First-principles data

Calculations on a neutral V-on-Ti antisite in TiV3 in Fm-3m (32-atom cell, V-rich) with DFT-PBEsol yield an energy of formation of -0.04 eV.
With r²SCAN+rVV10, we obtain for La substituting for Lu (7-fold site) in Lu3TaO7 in C2221 (1 in 12) a substitution energy of 0.54 eV.
Calculations on the Pt_Si⁰ defect (next to 2 Mo, 4 Pt and 2 Si) in orthorhombic MoPt2Si3 in Pmc21 (supercell size: 24 atoms, reference: pure elements) with SevenNet-0 (machine-learned potential) yield an energy of formation of 0.32 eV.
Calculations on ZrNiGe2 in P4/nmm with DFT-r2SCAN yield an average DOS within approximately ±0.4 eV of the Fermi level of 0.624 states/eV per atom.
With DFT-PBEsol, we obtain for monoclinic Ag2Al2O3S in C2 an average distance from S to its 4 nearest neighbors of 2.401 Å and an average distance from O to its 4 nearest neighbors of 2.102 Å.
Calculations on the (110) surface of Sr2AgGa in P4/mmm (5.4 Å film) with DFT-r2SCAN yield a mean nearest-neighbor separation of 3.128 Å, a film thickness (nucleus to nucleus) of 3.083 Å and a shortest interatomic distance of 3.102 Å.
With DFT-PBEsol, we obtain for the hexagonal Ga2Hf6Pd(10-10) surface in P-62m (20.2 Å thick film) a γ_surf of 2.12 J m-2.
With rVV10, we obtain for orthorhombic Nb2ReSe8W in Pmm2 an average DOS within approximately ±0.4 eV of the Fermi level of 0.526 states/eV per atom, a spin polarization around the Fermi energy of 1.56 % and a maximum atom-resolved spin moment of 0.135 μ_B.
Calculations on a neutral Bi interstitial in Y6PdBi2 in P31m (27-atom cell) with r²SCAN+rVV10+SOC (remark: doubtful: a label or description may not fit the structure that was computed) yield an average DOS within approximately ±0.4 eV of the Fermi level of 1.012 states/eV per atom.
With BEEF-vdW, we obtain for the rhombohedral Ru7Ta6(10-11) surface in R-3m (13.1 Å thick film) (remark: doubtful: it includes the strain energy of another functional's geometry) a γ_surf of 2.60 J m-2.
Calculations on monoclinic FFeO4S in C2/c with DD-RSH-CAM (remark: not the ground state) yield a calculated largest eigenvalue gap in the neighborhood of the Fermi level of 6.072 eV, a calculated E_LUMO − E_HOMO of 6.072 eV and a maximum atom-resolved spin moment of 4.533 μ_B. As measured, it has an ordered moment of 4.32 μB (for Fe, 2 K, neutron powder diffraction).
With DFT-HSE06, we obtain for the (10-10) surface of Hf3Ir2RhAl3 in P-62m (6.2 Å film) a calculated band gap of 0.00 eV.
Calculations on the orthorhombic HgMgS3Zn(010) surface in Imm2 (4.0 Å thick film) with PET-OMat-S (machine-learned potential) yield a γ_surf of 0.28 J m-2.
With SevenNet-l3i5 (machine-learned potential), we obtain for the tetragonal PtS4Y5(100) surface in I4/mmm (5.9 Å thick film) a γ_surf of 0.93 J m-2.
With TM, we obtain for the Na_Zr defect in cubic BaO3Zr (substitution level 1/8) (remark: doubtful: the moment doesn't fit the electron count, so bands are partly filled on this k-mesh) a net spin magnetization integrated over the cell of 2.728 μ_B and a maximum atom-resolved spin moment of 0.311 μ_B.
With DFT-PBEsol, we obtain for tetragonal Pd6SbV in P4/mmm an average DOS within approximately ±0.4 eV of the Fermi level of 0.810 states/eV per atom, a spin polarization around the Fermi energy of 42.66 % and a maximum atom-resolved spin moment of 1.283 μ_B.